Simulation summary

Compound & Space group & Functional & Remark & Result & experiment \\
\hline
hübnerite (manganese tungstate) & - & LAK & - & lattice constant a 4.825 Å; lattice constant b 5.817 Å; lattice constant c 5.016 Å; cell angle β 90.88 degrees & a = 4.83, b = 5.76, c = 4.994 Å (X-ray diffraction, on the paper's own axes) \\
cubic sodium sulfide & - & HSEsol & - & energy of formation -1.2 eV per atom & formation enthalpy = -364.8 kJ/mol (298 K) \\
BiTeI & P3m1 & B3LYP & it relaxed far from the starting structure; of the electrons alone, at long wavelengths & refractive index 2.38; birefringence 1.22 & - \\
monoclinic gallium telluride & - & BLYP & it relaxed far from the starting structure; the highest of several in any direction & LO phonon at Γ 245 cm⁻¹ & - \\
LaNi$_{12}$B$_{6}$ & Cmc2$_{1}$, orthorhombic & MS2 & - & lattice constant a 9.519 Å; lattice constant b 7.327 Å; lattice constant c 10.968 Å & a = 9.598, b = 7.414, c = 11.075 Å (diffraction, on the paper's own axes) \\
thiospinel CuV$_{2}$S$_{4}$ & - & vdW-DF-cx & - & energy of formation -0.8 eV per atom & - \\
hexagonal cadmium sulfide & - & vdW-DF2 & - & energy of formation -0.7 eV per atom & formation enthalpy = -162 kJ/mol (α (hexagonal), 298 K) \\
ferrous sulfate & Pnma, orthorhombic & r2SCAN+D4 & - & volume 12 Å³ per atom & volume = 11.81 Å³/atom (293 K, diffraction) \\